First-principles data

| compound | symmetry | case | theory | remark | result | experiment |
|---|---|---|---|---|---|---|
| In8Al | - | (100) surface slab, about 10 Å thick, with Pb for the outermost In | HSE06 | doubtful | D(E) averaged from about 0.2 eV below to about 0.2 eV above EF 0.424 states/eV per atom | - |
| NbCrGaC | P63mc | (11-20) surface, 6.0 Å film | HSE06 | - | work function φ 3.52 eV | - |
| Ga3AlP2Sb2 | #5 | Te on the P site, 1 in 8 | PBEsol | doubtful | substitution energy E_sub 1.02 eV | - |
| Cu5AlP | #123 | - | r²SCAN | - | D(E) averaged from about 0.4 eV below to about 0.4 eV above EF 0.291 states/eV per atom | - |
| β′-MoO3 | - | Al on the Mo site (site 2 of 2), 1 in 8 | DD-RSH-CAM | - | calculated largest gap near EF 3.815 eV; calculated occupied-unoccupied gap 3.815 eV; net spin magnetic moment per cell 3 Bohr magnetons; highest spin magnetic moment among all atomic sites 0.889 Bohr magnetons | undoped MoO3 (Pnma): band gap 2.8 eV (powder, diffuse reflectance) |
| CaLaCo4 | F-43m | neutral Ca-on-Co antisite, 24-atom cell, from the pure elements | r²SCAN | - | defect formation energy 1.76 eV | - |
| Mg3Ir2RhSn3 | #189 | neutral Rh antisite on the Ir site, 27-atom cell, from the pure elements | r2SCAN+rVV10 | doubtful: it includes the strain energy of another functional's geometry | defect formation energy -0.21 eV | - |
| CdZnGeO4 | #63 | - | HSE06 | - | a 6.035 Å; lattice constant b 9.213 Å; length of lattice vector c 6.322 Å | - |